With HSE06, we obtain for trigonal Ba₂TeH₂ in P3̄m1, no. 164 (at 8 GPa) a calculated Eg^dir of 2.521 eV.
Calculations on trigonal Ca₃Zn₃S₄Te₂ in P3m1, no. 156 with HSE06 yield a calculated Eg^dir of 0.946 eV and a hole effective mass mh* harmonically averaged over directions of 0.709 mₑ.
With N12, we obtain for orthorhombic AlB₂P₂As in Imm2, no. 44 (at 5 GPa) a calculated Eg^dir of 0.254 eV.
Calculations on InAlAsP in P-4m2 with M08-HX yield a calculated Eg^dir of 3.751 eV.
Calculations on triclinic Cd₂Zn₄SeS₅ in P1, no. 1 with HSE06 yield a calculated Eg^dir of 2.646 eV.
With GGA-PBEsol, we obtain for tetragonal Sr₂PbO₄ in I4/mmm, no. 139 (on the lattice of Sr2GeO4) a calculated Eg^dir of 3.296 eV. Measurements on unstrained Sr2PbO4 (orthorhombic Pbam) find a band gap of 1.75 eV (powder, 300 K, UV-Vis diffuse reflectance).
With HISS, we obtain for tetragonal SrHfPdAs₂ in I4̄m2, no. 119 a calculated Eg^dir of 0.782 eV.
Calculations on Cs2InSb in Amm2 with SCAN+rVV10 yield a calculated Eg^dir of 0.328 eV.